Computed values

Task: estimate the DFT-r2SCAN result for CaLuThB3N6 (P-1).
Answer: calculated bandgap energy 2.5 eV

When Al2O3 (R-3c) is measured, the band gap is 8.8 eV.
Q: What does GW (G0W0@r²SCAN) give for α-Al2O3 (R-3c)?
A: The calculated bandgap energy is 9.6 eV.

In experiments on HfV2 (C15 Laves (MgCu2 type), Fd-3m), the band gap is 0 eV (a metal, no gap).
Q: What does DFT-r2SCAN give for C15 HfV2 (spin-restricted)?
A: The calculated bandgap energy is 0.0 eV.

Q: What does DFT-HSE06 give for Al2Si8C9O (P21)?
A: The calculated bandgap energy is 3.2 eV.

Q: What does DFT-r2SCAN give for ThHf6ZrO16 (P-42m)?
A: The calculated bandgap energy is 4.9 eV.

Task: estimate the G0W0 with spin-orbit coupling result for Ca2PbHfO6 (P21/c).
Answer: calculated bandgap energy 4.3 eV

Q: What does DFT-r2SCAN give for Zn2Mn3Cr4SbS8 (P31m)?
A: The calculated bandgap energy is 0.0 eV.

Task: estimate the DFT-HSE06 result for rocksaline MgMoN2.
Answer: calculated bandgap energy 1.2 eV

Q: What does DD-RSH-CAM with spin-orbit coupling give for LaY2BiTa2O12 (P2/c)?
A: The calculated bandgap energy is 4.0 eV.

Task: estimate the an optimally tuned hybrid with spin-orbit coupling result for ordered Hg0.5Cd0.5S (I-42d).
Answer: calculated bandgap energy 1.5 eV

Task: estimate the GW (G0W0@r²SCAN) result for NaMgZnAlS4 (I-4) (start: r²SCAN).
Answer: calculated bandgap energy 4.9 eV

Task: estimate the DFT-r2SCAN result for Mg6Ir2B (Pmm2).
Answer: calculated bandgap energy 0.0 eV

Q: What does DFT-HSE06 give for PdHf3O8 (Pnc2)?
A: The calculated bandgap energy is 2.2 eV.

Q: What does DFT-r2SCAN give for HfO (P-62m)?
A: The calculated bandgap energy is 0.0 eV.

Task: estimate the DFT-HSE06 result for Ca2HfGeO6 (Cmc21).
Answer: calculated bandgap energy 5.3 eV

In experiments on SiO2 (phase not stated), the band gap is 8.8 eV (approximate value).
Task: estimate the DFT-HSE06 result for cristobalite SiO2 (P41212).
Answer: calculated bandgap energy 7.5 eV

Q: What does r²SCAN+rVV10 give for AlTe2Br4 (I4/mmm)?
A: The calculated bandgap energy is 1.0 eV.

Q: What does DFT-r2SCAN give for Y4HfN5 (I4/m)?
A: The calculated bandgap energy is 0.0 eV.

In experiments on SiC (4H, P63mc), the band gap is 3.26 eV (below 5 K).
Task: estimate the DFT-r2SCAN result for 36H-SiC.
Answer: calculated bandgap energy 2.2 eV

Q: What does r²SCAN+rVV10 give for Mg3Al2SnTe8 (P-4)?
A: The calculated bandgap energy is 0.9 eV.

Task: estimate the an optimally tuned hybrid with spin-orbit coupling result for BeZn2P2 (P1).
Answer: calculated bandgap energy 1.4 eV

Q: What does r²SCAN+rVV10 give for Sr5Cd3Sb3F7 (P4/nmm)?
A: The calculated bandgap energy is 1.4 eV.

Task: estimate the DFT-HSE06 result for Hg5Al2Te8 (I-4m2).
Answer: calculated bandgap energy 1.1 eV

When GeO2 (P42/mnm) is measured, the band gap is 4.68 eV (rutile, 10 K, optical absorption).
Task: estimate the DFT-HSE06 result for rutile GeO2.
Answer: calculated bandgap energy 3.7 eV

Experiment gives WO3 (phase not stated) a band gap of 2.7 eV (indirect, approximate).
Q: What does DFT-HSE06 give for WO3 (Pnma)?
A: The calculated bandgap energy is 2.6 eV.

Task: estimate the DFT-HSE06 result for Rb4Ge9 (I4mm).
Answer: calculated bandgap energy 1.5 eV

Task: estimate the DFT-HSE06 result for BaCuAlSi2S7 (P31).
Answer: calculated bandgap energy 2.8 eV

Task: estimate the DFT-r2SCAN result for Al5MoO9 (P-3).
Answer: calculated bandgap energy 1.8 eV

Task: estimate the DFT-r2SCAN result for Sc3AlO (Pm-3m).
Answer: calculated bandgap energy 0.0 eV

Q: What does DFT-HSE06 give for ordered Mg0.5Zn0.5InNS (Pca21)?
A: The calculated bandgap energy is 1.6 eV.

Task: estimate the DFT-r2SCAN result for Sr2SiB2O7 (P-421m).
Answer: calculated bandgap energy 5.8 eV

Task: estimate the DFT-r2SCAN result for Tl2Ge2O7 (Fd-3m).
Answer: calculated bandgap energy 0.4 eV